First-principles data

SnSi2Ge (P3m1) was studied in PBEsol, where its density of states within about 0.4 eV of the Fermi energy equals 0.065 states/eV per atom.
Within PBEsol, a neutral vacancy on the antimony sublattice (V_Sb) in AlSb (32-atom supercell, Al-rich conditions) (remark: doubtful) is found to have an energy of formation of 3.26 eV.
Within HSE06@PBE, a sheet of tetragonal BaSnF4 (2 layers thick) is found to have a calculated smallest valence-to-conduction band gap at the same k-point of 4.341 eV.
Within PBE+D3(BJ), MgHg2Te3 (I-4m2) (remark: doubtful: it includes the strain energy of another functional's geometry) is found to have a heat of formation of -0.30 eV/atom.
The (11-20) surface of Ge3C (P3m1) (7.3 Å film) was studied in PBE, where its surface energy equals 0.33 J m-2.
Sr2Fe4P3Br3 (Amm2) was studied in r2SCAN, where its net magnetization equals 1.00 Bohr magnetons per atom.
Pb4SnS5 (Immm) was studied in MACE-MPA-0 (machine-learned potential), where its volume equals 26.8 Å3/atom.
TiWN2 (P-6m2) was studied in PBEsol, where its unit cell dimension a equals 2.845 Å, its lattice constant c equals 5.571 Å, its density ρ equals 11.04 g cm⁻³, its mean NN distance equals 2.142 Å and its minimum interatomic distance equals 2.130 Å.
Within PBE, NaHg (Cmcm) is found to have a unit cell dimension a of 7.352 Å, a b of 10.83 Å and a lattice constant c of 5.333 Å. As measured, NaHg (Cmcm) has a = 7.19, b = 10.79, c = 5.21 Å (diffraction, on the paper's own axes).
PdSb2 (Pa-3) was studied in PBE, where its heat of formation equals -0.34 eV/atom.
Within rev-vdW-DF2, a neutral vacancy on the selenium sublattice (V_Se) (site 2 of 5) in W3MoSe5Te3 (P3m1) (periodic cell with 36 atoms) is found to have a mean outward relaxation of the nearest neighbours around the defect of 0.023 Å and a maximum host-atom displacement of 0.106 Å.
the MnFe2Ni9 (0001) surface (P-3m1) (12.1 Å slab) was studied in MEAM (force field), where its surface energy equals 1.82 J m-2.
A (10-10) film of ZrN (t ≈ 8 Å, outermost Zr atoms replaced with V) was studied in PBEsol, where its work function Φ equals 3.15 eV.
A neutral scandium-on-gallium antisite defect (Sc_Ga) (site 2 of 2) in InGa5Sc2N8 (P-42m) (periodic cell with 32 atoms) was studied in PBEsol, where its mean outward relaxation of the nearest neighbours around the defect equals 0.094 Å and its maximum host-atom displacement equals 0.094 Å.
Within PBEsol, AlGa3PSb3 (Pm) is found to have an average bond length from Ga to its 4 closest atoms of 2.583 Å and an average bond length from Al to its 4 closest atoms of 2.588 Å.
Within HSE06@PBE, the Ruddlesden-Popper Ba2PbO4 (001) surface (13.4 Å slab) is found to have a calculated smallest valence-to-conduction band gap at the same k-point of 2.764 eV.
Within PBEsol, the LuTaO4 (001) surface (P2/c) (10.5 Å slab) is found to have an EA of 3.08 eV.
the ordered HgS0.5Se0.5 (11-20) surface (P3m1) (4.3 Å slab) was studied in PBE, where its ionization energy equals 5.50 eV.
Within PET-OMat-S (machine-learned potential), elpasolite K2NaAlH6 is found to have a heat of formation of -0.27 eV/atom.
HfOS (P213) was studied in PBEsol, where its heat of formation equals -2.68 eV/atom.
A sheet of Ga8Te3SeS4 was studied in SevenNet-l3i5 (machine-learned potential) (remark: doubtful: the cell and its end members may not have kept one structure), where its mixing energy relative to isostructural Ga2SeS and Ga2TeS sheets equals -1.175 meV atom⁻¹.
Within SevenNet-0 (machine-learned potential), the (100) surface of BaAl4 (I4/mmm) (9.1 Å film) is found to have a surface energy of 0.57 J m-2.
Within MS2, the NaCl (110) surface (8.1 Å slab) is found to have an EA of 1.70 eV. As measured, NaCl (rock salt, Fm-3m) has an electron affinity of 0.5 eV (single crystal, from lowering of Na work function at Na colloids in NaCl, photoconductivity versus photoemission threshold).
Within HSE06, the PdTe2 (111) surface (Pa-3) (3.8 Å slab) is found to have a calculated band gap Eg of 0.00 eV. In the lab, bulk PdTe2 (P-3m1) shows a band gap of 0 eV (a metal, no gap).
An arsenic dopant on a carbon site (As_C) in Ge7C (P-43m) (on 1 of 4 sublattice sites) was studied in BLYP, where its density of states within about 0.4 eV of the Fermi energy equals 0.121 states/eV per atom.
BiNbTe4 (Pmn21) was studied in LDA, where its volume equals 30.2 Å3/atom.
Within Stillinger-Weber (force field), CdZn2S2Se (Imm2) is found to have a volume of 22.3 Å3/atom.
Within MACE-MPA-0 (machine-learned potential), IrCo5 (Cmmm) is found to have an arithmetic mean of the Voigt and Reuss shear moduli of 117.9 GPa and a Hill-averaged Young's modulus of 298.5 GPa.
Within PBE, the CuO (101) surface (P42/mmc) (7.6 Å slab) is found to have a density of states within about 0.2 eV of the Fermi energy of 0.672 states/eV per atom.
the InSb (110) surface (9.1 Å slab) was studied in LDA, where its surface energy equals 0.51 J m-2.
Within HSE06, the Ge5Si (11-20) surface (P3m1) (H-capped slab of thickness 4.0 Å) is found to have an ionization energy of 5.42 eV.
MnFeCl4 (C2/m) was studied in LDA, where its net magnetization equals 1.50 Bohr magnetons per atom.